Calculated properties

Gd3Te2Se (P-3m1); HSE06+SOC (remark: not the ground state); calculated band gap 0.00 eV
PN2F5 (P1); OFR2; calculated band gap 7.60 eV
orthorhombic BeZnCd₂SeTe₃ (Amm2, no. 38); HISS+SOC; calculated band gap 1.76 eV
wurtzite magnesium telluride, -2% uniaxial deformation along [112̄0]; LAK; calculated band gap 3.17 eV; vs measured: unstrained MgTe (β, wurtzite, P63mc): band gap 3.49 eV (direct)
LaCd2SnGe (I4mm), on the lattice of LaAg2SnGe; HISS; calculated band gap 0.00 eV
BeZn4Se3Te2 (Imm2); DFT-HSE06; calculated band gap 2.24 eV
monoclinic Na₃Tl₂Br₅ (C2/m, no. 12); DFT-r2SCAN; calculated band gap 3.84 eV
orthorhombic ordered Sn₀.₁Ge₀.₃Si₀.₆ (Imm2, no. 44); DFT-HSE06; calculated band gap 0.60 eV
orthorhombic Nb₂Sn (Cmmm, no. 65); DFT-HSE06; calculated band gap 0.00 eV
β-triberyllium dinitride, +2.4% (0001) biaxial strain; TM; calculated band gap 3.45 eV; vs measured: Be3N2 (Ia-3): band gap 3.8 eV (film, ellipsometry)
orthorhombic CdZnSeTe (I2₁2₁2₁, no. 24), external pressure of 2 GPa; DFT-HSE06; calculated band gap 1.67 eV
MgYCu2Si2 (P-3m1); DFT-HSE06; calculated band gap 0.00 eV
rhombohedral B₅Bi₂As₂Sb (R3m, no. 160), +2% (0001) biaxial strain; DFT-HSE06; calculated band gap 0.81 eV
cubic Co₃PdC (Pm3̄m, no. 221); HISS; calculated band gap 0.00 eV
monoclinic Mg₂NbO₃ (C2/m, no. 12); MGGAC; calculated band gap 0.00 eV
rhombohedral HgPbF₆ (R3̄, no. 148); r²SCAN+rVV10; calculated band gap 1.87 eV